Simulation summary

At the r2SCAN meta-GGA level, ThS (space group P63/mmc) shows a volume of 23.7 Å³/atom. As measured, ThS (Fm-3m) has a volume of 22.80 Å³/atom (diffraction).
At the r2SCAN+rVV10 level, CsTaO2F2 (space group P-62m) shows a volume of 17.5 Å³/atom.
At the linear response in PBEsol level, ThBC (space group C2/m) shows an electron-phonon coupling λ of 0.60.
At the r2SCAN meta-GGA level, MgHf2S4 (space group C2/m) shows a density of 6.14 g/cm³, a cohesive energy of 5.43 eV/atom and a states at Fermi level of 0.357 per eV per atom.
At the r2SCAN+rVV10 level, KNaTe (space group Pnma) shows a formation energy of -1.21 eV/atom.
At the r2SCAN, with a core hole level, Li2CuTaO4 (space group C2/c) (element: O) shows a mean O 1s binding energy with a core hole of 529.96 eV and a range of the O 1s binding energies over the sites of 0.40 eV.
At the r2SCAN meta-GGA level, LiMgGa (space group Pnma) shows a calculated band gap of 0.00 eV.
According to r2SCAN meta-GGA, Na2PdF (space group R-3m) has a calculated band gap of 0.00 eV.
According to r2SCAN meta-GGA, Ga2Si2O7 (space group P-1) has a volume of 11.0 Å³/atom.
At the r2SCAN+rVV10 level, InBF4 (space group Cmcm) shows a formation energy of -2.73 eV/atom.
According to r2SCAN meta-GGA, CaPtP (space group P63/mmc) has a density of 7.39 g/cm³, an energy above competing phases of 29 meV/atom, a cohesive energy of 4.98 eV/atom and a states at Fermi level of 0.46 per eV per atom.
At the mBJ level, Li3PH2 (space group Pmc21) shows a calculated excess of the least direct gap over the band gap in mBJ of 0.04 eV.